crystal, symmetry, system, functional, remark, atomic volume [Å³/atom], measured
HP3-silicon disulfide, -, -, PBEsol+D3(BJ), -, 20.1, volume 21.34 Å³/atom (diffraction)
Ga3Al2NP4, R3m, -, PET-OMAD-S (machine-learned potential), -, 18.3, -
Zr₂AlKO₆, "Amm2, #38", -, SevenNet-l3i5 (machine-learned potential), -, 18.9, -
PdTiSi₂, "Pmc2₁, #26", -1% biaxial strain in the (010) plane, PET-MAD-S 1.6 (machine-learned potential), -, 14.6, -
Pd₅Ba, "P6/mmm, #191", -, DFT-LDA, -, 18.3, -
Ni₂Ir₂GeSi₃, "Pm, #6", -, MS2, -, 13.5, -
CsCl-type CaTl, Pm-3m, -, PET-OMat-S (machine-learned potential), -, 29.8, volume 28.47 Å³/atom (diffraction)
Cr3Si-type Nb₃Sb, -, -, PET-MAD-S 1.6 (machine-learned potential), -, 18.5, volume 18.24 Å³/atom (diffraction)
Zn₄SSeTe₂, "Cm, #8", -, PET-MAD-S 1.6 (machine-learned potential), -, 24.7, -
InScO₂Se, "P2/m, #10", at 5 GPa, PET-OMAD-S (machine-learned potential), -, 15.7, -
Ga₈CoY₂, "P4/mmm, #123", +1% uniaxial strain along [001], MACE-MPA-0 (machine-learned potential), -, 18.4, -
Sn₄PbTe₅, "I4/mmm, #139", +1% biaxial strain in the (100) plane, DFT-LDA, -, 31.7, -
1T-tin diselenide, -, -, PBE+rVV10L, -, 26.8, volume 25.74 Å³/atom (diffraction)
Nb₂AsP, "Imm2, #44", -1% uniaxial strain along [100], MACE-MPA-0 (machine-learned potential), -, 16.4, -
In₃PAs₂, "P3m1, #156", -2% uniaxial strain along [0001], PET-OMat-S (machine-learned potential), -, 28.2, -
PtCoRuSi₆, "Imm2, #44", +1% biaxial strain in the (100) plane, CHGNet 0.3.0 (machine-learned potential), doubtful: it relaxed to a cell whose proportions differ from the given one's by over 8%, 14.5, -
Ti₂HfC₃, "C2/m, #12", +2% uniaxial strain along [100], PET-MAD-S 1.6 (machine-learned potential), -, 11.1, -
GeSi₃, "P4̄m2, #115", +1.5% biaxial strain in the (100) plane, GFN1-xTB (tight binding), -, 23.0, -
InLaSb, "I4₁md, #109", at 0.5 GPa, SevenNet-l3i5 (machine-learned potential), -, 31.5, -
GeSi7, P-43m, -, DFT-LDA, -, 20.0, -
Li₂SbOF₅, "P3₁, #144", -, SevenNet-l3i5+D3(BJ) (machine-learned potential), -, 10.9, -
scandium niobate (ScNbO₄), "P4̄m2, #115", -, DFT-LDA, -, 10.1, -
InNi₂Tb₂, "P4/mbm, #127", -, GGA-PBE, -, 20.2, -
NbV₂TiO₈, "Cmmm, #65", +1.2% biaxial strain in the (100) plane, r2SCAN meta-GGA, -, 10.7, -